Crystal & Symmetry & Functional & G [GPa] & E-modulus [GPa] & experimental value \\
\hline
Ti₂AlC MAX phase & No. 194 & r2SCAN & 123 & 289 & shear modulus 118 GPa (polycrystal, ultrasonic speeds of sound), Young's modulus 277 GPa (polycrystal, ultrasonic speeds of sound) \\
AlAsO₄ & No. 82 & r2SCAN+rVV10 & 18 & 44 & - \\
Th₃B₂C₃ & No. 10 & r2SCAN & 81 & 200 & - \\
MnSiB & No. 11 & r2SCAN & 160 & 382 & - \\
CsAuTe & Pmma & r2SCAN+rVV10 & 7 & 19 & - \\
ε-NbN & - & r2SCAN & 61 & 170 & NbN (hexagonal epsilon, P63/mmc): shear modulus 201 GPa (ceramic, 300 K, ultrasonic measurements); NbN (ε, hexagonal, P63/mmc): Young's modulus 480 GPa \\
C₆H₈O₂N₃Cl & No. 14 & r2SCAN+D4 & 6 & 15 & - \\
ordered MgTe₀.₈Se₀.₂ & No. 156 & r2SCAN+rVV10 & 13 & 36 & - \\